We ran PET-OMAD-S (machine-learned potential) on Mg3ZnSeTe3 in Cm (remark: without LO-TO splitting) and found that its top zone-centre optical mode is 285 cm^-1. We ran PBEsol on CdIn2SiN4 in I-42m and found that its Debye temperature from elastic wave velocities is 450.8 K. When Ni2HfCa in P4/mmm is calculated with PBEsol, the Debye temperature from elastic wave velocities is 292.4 K. When ordered Cd0.5Zn0.5O in Pmc2_1 is calculated with MS2 (remark: doubtful: the gap is so narrow that the bands may be crossed or inverted), the calculated band gap Eg is 0.10 eV. We ran PET-MAD-S 1.6 (machine-learned potential) on WVTi2N2 in P4mm and found that its modulus of rigidity (Hill average) is 62.08 GPa, its aggregate Young's modulus Y (VRH) is 165.0 GPa, its c11 is 364.7 GPa, its c12 is 176.3 GPa, its c13 is 169.5 GPa and its c33 is 132.4 GPa. We ran PBEsol+D3(BJ) on TlSnCsCl6 in P312 (remark: doubtful: it includes the strain energy of another functional's geometry) and found that its ΔEf is -1.22 eV atom⁻¹. When Hg3S2Se in Immm (on the lattice of Cd3S2Se) is calculated with r2SCAN, the minimum optical phonon frequency ω_min at the Γ point (imaginary modes negative) is 15.97 cm^-1. When HgIn4SeTe2 in P2/m (at 4 GPa) is calculated with r2SCAN, the maximum distance from Se to its first-shell neighbors is 2.905 angstrom and the volume change is -7.627 %. We ran PBEsol on GaIrTiMg in F-43m and found that its ΔEf is -0.58 eV atom⁻¹. We ran HSE06 on ordered IrIn0.5Ga0.5 in P4/mmm (remark: doubtful) and found that its mean magnitude of the group velocity on the Fermi surface is 9.282 10⁵ m/s. When SrO (strontium oxide) in P6_3/mmc is calculated with PBEsol, the average volume per atom is 16.6 Å³ per atom. In the lab, SrO (Fm-3m) shows a volume of 17.18 Å³/atom (diffraction). We ran PBEsol on Ca2CuO3 in Immm (-2% uniaxial strain along [100]) (remark: without LO-TO splitting) and found that its top zone-centre optical mode is 649 cm^-1. When unstrained Ca2CuO3 (Immm) is measured, the highest zone-centre phonon is 670 cm⁻¹ (powder, FTIR transmission). When Cs3KAu2P2 in Pm is calculated with r2SCAN, the average volume per atom is 33.7 Å³ per atom. When ordered In0.5Al0.5Bi in Pmmn (on the lattice of InAlSb2) is calculated with HSE06 (remark: doubtful: it relaxed to a cell whose proportions differ from the given one's by over 8%), the electronic density of states near the Fermi level (within about 0.2 eV) is 0.330 states/eV per atom. When InAu2Ta2 in I4/mmm is calculated with r2SCAN, the ρ is 15.42 g cm⁻³, the average nearest-neighbour interatomic distance is 2.869 angstrom, the unit cell dimension a is 3.432 angstrom, the unit-cell edge length c is 15.93 angstrom and the average of the 13 shortest interatomic distances from the Au site is 3.087 angstrom. We ran r2SCAN+rVV10 on YCaSeS in R3m (+1.2% shear strain between [0001] and [1-100]) and found that its electronic density of states near the Fermi level (within about 0.2 eV) is 0.343 states/eV per atom, its mean magnitude of the group velocity on the Fermi surface is 6.375 10⁵ m/s, its strain energy Es is 0.676 meV atom⁻¹ and its τ is 0.787 GPa. When SiC in P3m1 (+3% biaxial strain in the (11-20) plane) is calculated with HSEsol (remark: without LO-TO splitting), the top zone-centre optical mode is 903 cm^-1. When unstrained SiC (3-layer polytype, F-43m) is measured, the highest zone-centre phonon is 795 cm⁻¹ (Raman). We ran PET-OMAD-S (machine-learned potential) on La3Ge in I4/mmm and found that its modulus of rigidity (Hill average) is 19.15 GPa, its aggregate Young's modulus Y (VRH) is 50.53 GPa, its c11 is 75.75 GPa, its c12 is 48.55 GPa, its c13 is 27.70 GPa and its c33 is 66.61 GPa. We ran r2SCAN+D4 on Al2B3As3Sb2 in Imm2 and found that its electronic density of states near the Fermi level (within about 0.2 eV) is 0.051 states/eV per atom. When Al4P2AsSb in P3m1 is calculated with r2SCANh, the calculated minimum vertical band gap is 1.353 eV. We ran HSE06 on B3PAsSb in Imm2 and found that its calculated band gap Eg is 1.22 eV. When ordered Fe2Sb0.5As0.5 in Imma is calculated with rev-vdW-DF2, the electronic density of states near the Fermi level (within about 0.4 eV) is 1.000 states/eV per atom, the spin polarisation of the electronic states near the Fermi level is -25.20 % and the largest atomic spin magnetic moment is 2.446 μ_B. When fct PtCo (+2% uniaxial strain along [001]) is calculated with LDA+SOC, the net magnetization is 1.04 μB/atom. In experiments on unstrained PtCo (P4/mmm), the net moment is 1.2 μB/atom. When TaK3SeTe3 in R3m is calculated with PBEsol (remark: without LO-TO splitting), the top zone-centre optical mode is 278 cm^-1.